Within DFT-HSE06, AgCsF<sub>6</sub> (space group R-3, rhombohedral) is found to have a volume per atom of 19.2 Å3/atom.

Within DFT-r2SCAN, IrSc<sub>2</sub>SrO<sub>6</sub> (space group Pmc2<sub>1</sub>, orthorhombic) is found to have a volume per atom of 12.5 Å3/atom.

BiCu<sub>5</sub>Y<sub>2</sub> (space group Amm2, orthorhombic) was studied in DFT-r2SCAN, where its volume per atom equals 18.7 Å3/atom.

Within DFT-r2SCAN, Sn<sub>2</sub>Ir<sub>11</sub>RhSc<sub>2</sub>B<sub>2</sub> (space group Cm, monoclinic) is found to have a volume per atom of 14.4 Å3/atom.

GaCu<sub>2</sub>NiP<sub>4</sub> (space group Pmn2<sub>1</sub>, orthorhombic) was studied in r2SCAN+rVV10, where its volume per atom equals 15.1 Å3/atom.

Within DFT-r2SCAN, Ba4CoFeN4 (space group Pnma) is found to have a volume per atom of 21.6 Å3/atom.

Sn<sub>2</sub>InCuSiN<sub>4</sub> (space group P2<sub>1</sub>/c, monoclinic) was studied in r2SCAN+rVV10, where its volume per atom equals 13.9 Å3/atom.

Within r2SCAN+rVV10, HgMg<sub>2</sub>O<sub>3</sub> (space group P-1, triclinic) is found to have a volume per atom of 12.3 Å3/atom.

MnTiN2 (space group P3m1) was studied in DFT-r2SCAN, where its volume per atom equals 10.6 Å3/atom.

Experiment gives HoVO4 (I41/amd) a volume of 12.98 Å³/atom (diffraction). zircon-type holmium orthovanadate was studied in DFT-r2SCAN, where its volume per atom equals 13.1 Å3/atom.

PtBiO<sub>4</sub> (space group R-3, rhombohedral) was studied in r2SCAN+rVV10, where its volume per atom equals 11.9 Å3/atom.

WN<sub>2</sub>O<sub>7</sub> (space group P-1, triclinic) was studied in r2SCAN+rVV10, where its volume per atom equals 13.0 Å3/atom.

Within r2SCAN+U, VMg<sub>4</sub>O<sub>5</sub> (space group C2/c, monoclinic) is found to have a volume per atom of 9.5 Å3/atom.

Within DFT-r2SCAN, Si<sub>2</sub>B<sub>11</sub>P (space group Cmc2<sub>1</sub>, orthorhombic) is found to have a volume per atom of 10.3 Å3/atom.

Within r2SCAN+rVV10, HfTi2O6 (space group P321) (no spin) is found to have a volume per atom of 10.8 Å3/atom.

V<sub>3</sub>CrO<sub>8</sub> (space group P-1, triclinic) was studied in r2SCAN+U, where its volume per atom equals 11.4 Å3/atom.

Sc<sub>2</sub>AuBiO<sub>6</sub> (space group Cmmm, orthorhombic) was studied in r2SCAN+rVV10, where its volume per atom equals 13.0 Å3/atom.

SnScSbS<sub>5</sub> (space group P2<sub>1</sub>/m, monoclinic) was studied in HSE06+D3, where its volume per atom equals 22.0 Å3/atom.

Ga<sub>4</sub>FeLaGe<sub>2</sub> (space group P4/mmm, tetragonal) was studied in DFT-r2SCAN, where its volume per atom equals 18.7 Å3/atom.

Within r2SCAN+rVV10, Fe<sub>3</sub>Sb<sub>2</sub> (space group C2/m, monoclinic) is found to have a volume per atom of 19.4 Å3/atom.

Within DFT-r2SCAN, MoTaO (space group P2<sub>1</sub>, monoclinic) is found to have a volume per atom of 13.9 Å3/atom.

Within DFT-r2SCAN, Zn<sub>4</sub>Te<sub>3</sub>Se (space group Pmn2<sub>1</sub>, orthorhombic) is found to have a volume per atom of 27.0 Å3/atom.

Sn<sub>2</sub>ZrO<sub>6</sub> (space group P4<sub>2</sub>/mnm, tetragonal) was studied in r2SCAN+rVV10, where its volume per atom equals 12.3 Å3/atom.

InMo2N3 (space group P21) was studied in r2SCAN+rVV10, where its volume per atom equals 12.5 Å3/atom.

Within DFT-r2SCAN, Ni<sub>3</sub>Ta<sub>5</sub>Ba (space group C2/m, monoclinic) is found to have a volume per atom of 21.5 Å3/atom.

GaTi<sub>2</sub>Si (space group P2<sub>1</sub>/c, monoclinic) was studied in DFT-r2SCAN, where its volume per atom equals 15.4 Å3/atom.

Within DFT-r2SCAN, AgPt (space group P6<sub>3</sub>/mmc, hexagonal) is found to have a volume per atom of 16.0 Å3/atom.

InZn<sub>2</sub>O<sub>4</sub> (space group C2/m, monoclinic) was studied in DFT-r2SCAN, where its volume per atom equals 12.3 Å3/atom.

AuTlSe<sub>2</sub> (space group P4/mbm, tetragonal) was studied in r2SCAN+rVV10, where its volume per atom equals 26.6 Å3/atom.

Within DFT-HSE06, CoLaSr<sub>2</sub>O<sub>5</sub> (space group Pna2<sub>1</sub>, orthorhombic) is found to have a volume per atom of 15.1 Å3/atom.

HfO(CO3) (space group P21/c) was studied in r2SCAN+rVV10, where its volume per atom equals 12.0 Å3/atom.

Within DFT-PBEsol, Hg<sub>5</sub>Ag<sub>2</sub>Tl<sub>4</sub>Te<sub>8</sub> (space group P-1, triclinic) is found to have a volume per atom of 30.0 Å3/atom.